Task: estimate the LDA result for PbFCl in F-43m (remark: without LO-TO splitting).
Answer: ω_max(Γ) 211 1/cm

Task: estimate the r2SCAN result for AgNaO in P4/mmm.
Answer: cell volume per atom 15 A^3/atom
In the lab, AgNaO (I-4m2) shows a volume of 17.37 Å³/atom (diffraction).

Task: estimate the EAM (force field) result for PdAu7 in Cmmm (-1% uniaxial strain along [100]).
Answer: cell volume per atom 17 A^3/atom

Task: estimate the PBE+U result for Eu₃Pd₅Si in Imma.
Answer: heat of formation -0.7 eV per atom

Q: What does PBEsol give for Nb₅Al₂C₃ in R3̄m?
A: The heat of formation is -0.6 eV per atom.

Task: estimate the LDA result for TiSi₃O₈ in C2/m (+2.25% biaxial strain in the (010) plane) (remark: doubtful).
Answer: CBM effective mass 2.10 m₀

Q: What does LDA give for zinc blende SnGe (remark: without LO-TO splitting)?
A: The ω_max(Γ) is 231 1/cm.

Task: estimate the PBEsol result for LiAgGa2 in Fm-3m.
Answer: cell volume per atom 16 A^3/atom

Task: estimate the PBEsol result for antifluorite magnesium plumbide (+2% uniaxial strain along [110], other dimensions held).
Answer: DOS within ~0.2 eV of EF 0.108 states/eV per atom, E(ε) − E(0) 2.084 meV atom⁻¹ and axial stress under uniaxial loading (tensile positive) 1.272 GPa

Q: What does rVV10 give for TaPtSe4 in P2/m?
A: The cell volume per atom is 23 A^3/atom.

Task: estimate the WC result for Al5P4As in Imm2 (-1% uniaxial strain along [100]).
Answer: cell volume per atom 21 A^3/atom

Q: What does rev-vdW-DF2 give for Sc₃InAl₂N₆ in C2 (-3% uniaxial strain along [001], other dimensions held)?
A: The CBM effective mass is 0.46 m₀.

Task: estimate the PBE result for cubic lead(II) fluoride (+1.2% biaxial strain in the (001) plane).
Answer: theoretical density 7.474 g/cm3, mean nearest-neighbor separation 2.606 Å, shortest Pb nearest-neighbour distance 2.606 Å, distance from Pb to its farthest first-shell neighbor 2.606 Å and out-of-plane strain ε⊥ for the (001) orientation -1.131 %
In experiments on unstrained PbF2 (fluorite, Fm-3m), the density is 7.74 g/cm³ (single crystal, 296.55 K).

Q: What does PW91 give for a nanosheet of TaW₂S₅Se?
A: The DOS within ~0.2 eV of EF is 0.359 states/eV per atom.

Task: estimate the HSE06@PBE result for MoSeTe in P6₃mc (at 8 GPa).
Answer: calculated energy gap 0.7 eV

Task: estimate the PBEsol result for BaHfSi₃O₉ in P6̄c2 (-0.8% biaxial strain in the (0001) plane).
Answer: calculated energy gap 4.9 eV